* rhombohedral Ba<sub>7</sub>LaRh<sub>3</sub> in R3m: r2SCAN+rVV10 average volume per atom 44.0 Å³/atom
* LiMg2InSe4 in Pmn21: r2SCAN+rVV10 average volume per atom 26.0 Å³/atom
* Ti<sub>0.733</sub>Zr<sub>0.267</sub>C in Fm-3m, random-alloy phase: r²SCAN average volume per atom 11.0 Å³/atom
* orthorhombic NbNiTe<sub>2</sub> in Pmna: r2SCAN+rVV10 average volume per atom 22.8 Å³/atom
* trigonal La<sub>3</sub>C<sub>2</sub> in P-3m1: r2SCAN+rVV10 average volume per atom 25.4 Å³/atom
* TbCrO4 in I41/amd: r²SCAN average volume per atom 13.3 Å³/atom [experiment: volume 13.44 Å³/atom (diffraction)]
* ScS<sub>0.733</sub>As<sub>0.267</sub> in Fm-3m, random-alloy phase: r²SCAN average volume per atom 18.4 Å³/atom
* CdI2-type hafnium diselenide: r2SCAN+rVV10 average volume per atom 25.2 Å³/atom
* triclinic AgZn<sub>3</sub>InS<sub>5</sub> in P1: r²SCAN average volume per atom 21.4 Å³/atom
* rhombohedral Y<sub>2</sub>(SO<sub>4</sub>)<sub>3</sub> (yttrium(III) sulfate) in R-3c: r²SCAN average volume per atom 17.1 Å³/atom [experiment: Y2(SO4)3 (Pbcn): volume 15.91 Å³/atom (diffraction)]
* CaCu5-type YCu<sub>5</sub>: r²SCAN average volume per atom 14.5 Å³/atom [experiment: volume 14.76 Å³/atom (diffraction)]
* Ca6Pd2Bi in Immm: r²SCAN average volume per atom 29.7 Å³/atom
* Ga<sub>0.625</sub>Cu<sub>0.375</sub>N in P6<sub>3</sub>mc, random-alloy phase: r²SCAN average volume per atom 11.2 Å³/atom
* Cd<sub>0.629</sub>Zn<sub>0.371</sub>Se in F-43m, random-alloy phase: r2SCAN+rVV10 average volume per atom 26.0 Å³/atom
* FeTa3S6 in P6322: r²SCAN average volume per atom 17.8 Å³/atom
* Cu2Zn0.25Mg0.75SiS4 in Pmn21, random alloy: r²SCAN average volume per atom 18.4 Å³/atom
* Sb<sub>1.917</sub>Cr<sub>0.083</sub>S<sub>3</sub> in Pnma, random-alloy phase: r2SCAN+rVV10 average volume per atom 24.4 Å³/atom
* HfS1.744O0.256 in P-3m1, random alloy: r2SCAN+rVV10 average volume per atom 21.8 Å³/atom
* trigonal TaNbC in P3m1: r²SCAN average volume per atom 14.0 Å³/atom
* GaBi in P4/nmm: r2SCAN+rVV10 average volume per atom 27.7 Å³/atom
* TiCrGeC in P6<sub>3</sub>/mmc, random-alloy phase: r²SCAN average volume per atom 12.5 Å³/atom
* tetragonal Ca<sub>2</sub>FeCoB<sub>2</sub> in P-4m2: r2SCAN+rVV10 average volume per atom 17.4 Å³/atom
* Sn<sub>0.857</sub>Nb<sub>0.143</sub>Se<sub>2</sub> in P-3m1, random-alloy phase: r2SCAN+rVV10 average volume per atom 26.1 Å³/atom
* YN<sub>0.5</sub>S<sub>0.5</sub> in Fm-3m, random-alloy phase: r²SCAN average volume per atom 17.9 Å³/atom
* Zn0.875Mg0.125V2O4 in I41/a, random alloy: r2SCAN+U average volume per atom 10.6 Å³/atom
* ZrTe<sub>0.75</sub>S<sub>2.25</sub> in P2<sub>1</sub>/m, random-alloy phase: r2SCAN+rVV10 average volume per atom 23.8 Å³/atom
* Ag<sub>0.5</sub>Hf<sub>0.5</sub> in P6<sub>3</sub>/mmc, random-alloy phase: r²SCAN average volume per atom 19.5 Å³/atom
* Cu<sub>2</sub>Zn<sub>0.625</sub>Mg<sub>0.375</sub>SiS<sub>4</sub> in Pmn2<sub>1</sub>, random-alloy phase: r²SCAN average volume per atom 18.2 Å³/atom
* Bi<sub>1.267</sub>Ga<sub>0.733</sub>Te<sub>3</sub> in R-3m, random-alloy phase: r2SCAN+rVV10 (remark: The cell didn't keep the structure that is given, since its atoms moved up to 1.1 Å from their sites, so its values are those of a distorted form) average volume per atom 34.2 Å³/atom
* tetragonal GaMoO<sub>4</sub> in I4<sub>1</sub>md: r2SCAN+U average volume per atom 10.6 Å³/atom
* Nb2.25Hf0.75Si2 in P4/mbm, random alloy: r²SCAN average volume per atom 16.3 Å³/atom
* Cu<sub>2</sub>ZnGe<sub>0.875</sub>Sn<sub>0.125</sub>S<sub>4</sub> in I-42m, random-alloy phase: r²SCAN average volume per atom 18.7 Å³/atom